DFT results

r2SCAN+rVV10 gives ZnSnS (C2/m) an average volume per atom of 23 Å^3/atom.

r²SCAN predicts that Cs2MgFe(CN)6 (#225) has an average volume per atom of 18 Å^3/atom.

r2SCAN+rVV10 predicts that GeBN2Cl (#63) has an average volume per atom of 18 Å^3/atom.

r²SCAN predicts that Ta7MnC8 (#225) has an average volume per atom of 11 Å^3/atom.

Measurements on Rb2Sn2O3 (R-3m) find a volume of 23.07 Å³/atom (diffraction). r²SCAN predicts that Rb2Sn2O3 (#166) has an average volume per atom of 23 Å^3/atom.

HSE06 predicts that InAl2As3 (Imm2) has an average volume per atom of 25 Å^3/atom.

r²SCAN predicts that AlV14N15 (R3m) has an average volume per atom of 8 Å^3/atom.

r2SCAN+rVV10 gives PdCu2Sb2 (#1) an average volume per atom of 18 Å^3/atom.

r2SCAN+rVV10 gives Ga2Se (#164) an average volume per atom of 23 Å^3/atom.

r²SCAN gives Fe6CoPt (R-3m) an average volume per atom of 12 Å^3/atom.

r²SCAN predicts that MgMnB4 (#55) (no spin) has an average volume per atom of 9 Å^3/atom.

r²SCAN gives Y2IrO5 (#62) an average volume per atom of 14 Å^3/atom.

r²SCAN predicts that Ga2GeO5 (#2) has an average volume per atom of 11 Å^3/atom.

Experimentally, Zr3Al (Pm-3m) has a volume of 21.18 Å³/atom (diffraction). r²SCAN predicts that Zr3Al (#86) (no spin) has an average volume per atom of 22 Å^3/atom.

r2SCAN+U gives ScTi3O6 (#199) an average volume per atom of 11 Å^3/atom.

r2SCAN+rVV10 predicts that Mg2Sc2Te5 (#2) has an average volume per atom of 28 Å^3/atom.

r²SCAN gives Ta3Ni2Ga (#2) an average volume per atom of 15 Å^3/atom.

HSE06+D3 gives CoThCl6 (#52) an average volume per atom of 29 Å^3/atom.

As measured, Cd3(BO3)2 (Pnnm) has a volume of 11.70 Å³/atom (290 K, diffraction). r²SCAN gives Cd3(BO3)2 (#167) an average volume per atom of 11 Å^3/atom.

r²SCAN predicts that LiMnMoO4F (#15) has an average volume per atom of 13 Å^3/atom.

Experiment gives MnTe (P63/mmc) a volume of 26.62 Å³/atom (diffraction). r²SCAN gives MnTe (#216) an average volume per atom of 31 Å^3/atom.

r²SCAN predicts that Ag3InGeO5 (#13) has an average volume per atom of 14 Å^3/atom.

r²SCAN predicts that Pd3Au8 (C2/m) has an average volume per atom of 17 Å^3/atom.

r2SCAN+U predicts that CuCd4O5 (P21/c) has an average volume per atom of 12 Å^3/atom.

r²SCAN gives SrZnTe2 (I4/mcm) an average volume per atom of 29 Å^3/atom.

r2SCAN+rVV10 gives Sc2Se3 (#70) an average volume per atom of 24 Å^3/atom.

As measured, SrGa2Si2O8 (C2/c) has a volume of 13.97 Å³/atom (diffraction). r²SCAN gives SrGa2Si2O8 (P21/c) an average volume per atom of 14 Å^3/atom.

HSE06+D3 gives C2NF3 (Pnma) an average volume per atom of 16 Å^3/atom.

r2SCAN+rVV10 gives NiHf2GeTe5 (#166) an average volume per atom of 27 Å^3/atom.

r²SCAN predicts that Rh3Te8 (#14) has an average volume per atom of 25 Å^3/atom.

r²SCAN gives ZnGeO2 (Pna21) an average volume per atom of 15 Å^3/atom.

r²SCAN predicts that Ta6NbBi (#25) has an average volume per atom of 19 Å^3/atom.